At the PBEsol+D3 level, PN2Cl5 (P1, #1) (remark: doubtful) shows a hole eff. mass (directional harmonic avg.) of 5.114 m₀.
According to PBEsol+D3(BJ), CsRb2I3Br6 (C2/m, #12) has a ΔH_f of -1.51 eV/atom.
According to DSH, scandium iodide (Cmcm, #63) has a theoretical E_g of 3.56 eV.
According to rigid-ion Morse (force field), Ge2SnSiO8 (Pmmm, #47) (+2% strain applied along the [001] axis) has a volume per atom of 9.9 Å^3/atom.
According to r²SCAN, wurtzite indium arsenide (P6_3mc, #186) (+2.25% shear deformation between [0001] and [1-100]) has a mean NN distance of 2.639 Å, a shortest As–X distance (X in the first shell) of 2.638 Å and a longest As bond length in the first coordination shell of 2.653 Å.
According to GGA-PBEsol, Rh6CuNiAl4 (I4/mmm, #139) ((001) in-plane biaxial strain of -1.2%) has a magnetic moment of 0.12 μB per atom.
At the HSE level, K2NaSbO4 (I-4, #82) (remark: doubtful: it relaxed to a cell whose proportions differ from the given one's by over 8%) shows a theoretical E_g^dir of 4.496 eV.
According to r²SCAN, Cd2Pb3Sn3S8 (Pmm2, #25) (ε = +1.5% along [100], all other strain components zero) has an E_strained − E_unstrained of 1.328 meV atom⁻¹ and a uniaxial stress (tension positive) of 1.279 GPa.
Experimentally, unstrained Zr3Au (Pm-3n) has a volume of 20.64 Å³/atom (diffraction). At the EAM (force field) level, A15 Zr3Au (Pm-3n, #223) ((111) in-plane biaxial strain of +1.5%) shows a volume per atom of 23.0 Å^3/atom.
According to SCAN+rVV10, Hf6Zn4InPb (I4/mmm, #139) has a theoretical E_g of 0.00 eV.
According to HSE06+D3, selenium monosulfide (P1, #1) has a theoretical E_g^dir of 3.054 eV.
According to PET-OMAD-S (machine-learned potential), Sc2ZnSnN4 (Pm) (remark: without LO-TO splitting) has an ω_max(Γ) of 657 cm-1.
At the MACE-MPA-0 (machine-learned potential) level, Mn2Fe5In (I4/mmm, #139) (lattice fixed to that of Mn2Fe5Al) shows a VRH shear modulus G of 65.29 GPa, an E_VRH of 177.1 GPa, a c11 of 337.2 GPa, a c12 of 65.54 GPa, a c13 of 209.6 GPa and a c33 of 249.9 GPa.
According to rev-vdW-DF2, oxygen difluoride (Pnma, #62) (external pressure of 4 GPa) has a volume per atom of 11.2 Å^3/atom.
At the PET-OMat-S (machine-learned potential) level, PtTa2O6 (P42/mnm) shows a VRH shear modulus G of 64.01 GPa, an E_VRH of 172.0 GPa, a c11 of 225.8 GPa, a c12 of 154.7 GPa, a c13 of 151.5 GPa and a c33 of 294.0 GPa.
At the r2SCAN+rVV10 level, Ge2SeTe (P2_1/m, #11) (+1.12% shear deformation between [100] and [010]) shows a mean NN distance of 2.624 Å, a shortest Ge–X distance (X in the first shell) of 2.547 Å and a longest Ge bond length in the first coordination shell of 3.397 Å.
Experiment gives unstrained FeCo2Ga (Fm-3m) a saturation moment per atom of 1.26 μB. According to r²SCAN, FeCo2Ga (Fm-3m, #225) ((001) in-plane biaxial strain of +0.8%) has a magnetic moment of 1.29 μB per atom.
At the SevenNet-l3i5 (machine-learned potential) level, Mo3Mn2 (P4/mmm) shows a volume per atom of 13.8 Å^3/atom.
According to GGA-PBEsol, LiBrF6 (R-3m, #166) has a hole eff. mass (directional harmonic avg.) of 3.912 m₀.
According to TM, La3Cu (P4/mmm) has a DOS near E_F (about ±0.2 eV) of 1.451 states/eV per atom and an average v_F of 3.093 10⁵ m/s.
According to r2SCAN+rVV10, V2SSe3 (Pmn2_1, #31) ((001) in-plane biaxial strain of -1.5%) has a magnetic moment of 0.36 μB per atom.
At the HSE level, AgZn2GaO4 (I-42m) (at 4 GPa) shows a lattice parameter a of 4.820 Å, a c-axis length of 8.542 Å, a crystal density of 6.231 g/cc, a mean NN distance of 1.931 Å, a shortest O–X distance (X in the first shell) of 1.838 Å and a longest O bond length in the first coordination shell of 1.985 Å.
According to r²SCAN, Pt2Sn (P6_3/mmc, #194) has a DOS near E_F (about ±0.2 eV) of 0.405 states/eV per atom.
According to HSE, Al2Se3S2 (Cm, #8) (+2% strain applied along the [010] axis) has a theoretical E_g^dir of 3.019 eV, a hole eff. mass (directional harmonic avg.) of 1.048 m₀, an E_strained − E_unstrained of 2.685 meV atom⁻¹ and a uniaxial stress (tension positive) of 1.820 GPa.
At the GGA-PBEsol level, USn (R-3m, #166) (+0.8% strain applied along the [0001] axis) shows a theoretical E_g of 0.00 eV.
In experiments on CoPt (tetragonal, P4/mmm), the saturation moment per atom is 1.18 μB (low temperature). At the GGA-PBEsol level, CoPt (Amm2, #38) shows a magnetic moment of 1.12 μB per atom.
According to rVV10, IrGeTe4 (P2/m, #10) (remark: without LO-TO splitting) has an ω_max(Γ) of 167 cm-1.
At the GGA-PBEsol level, Hf2MoSiC4 (P3m1, #156) (ordered P3m1 structure with 20% unlike-atom pairs) shows a volume per atom of 13.5 Å^3/atom.
According to r²SCAN, WCo6 (I4/mmm, #139) has a volume per atom of 11.6 Å^3/atom.
According to HSEsol, PdAu4 (Immm, #71) has a theoretical E_g of 0.00 eV.
At the r2SCAN+rVV10 level, Ti2PdNiSi4 (Pm) (-3.6% uniaxial strain along [010], other dimensions held) shows a DOS near E_F (about ±0.2 eV) of 0.352 states/eV per atom, an E_strained − E_unstrained of 17.26 meV atom⁻¹ and a uniaxial stress (tension positive) of -11.84 GPa.
At the DFT-LDA level, Co3GaAl2In (C2/m) (-4.5% biaxial strain in the (001) plane) shows a DOS near E_F (about ±0.2 eV) of 0.659 states/eV per atom, a spin polarization ratio near the Fermi energy of -3.88 % and a largest on-site spin moment of 0.115 Bohr magnetons.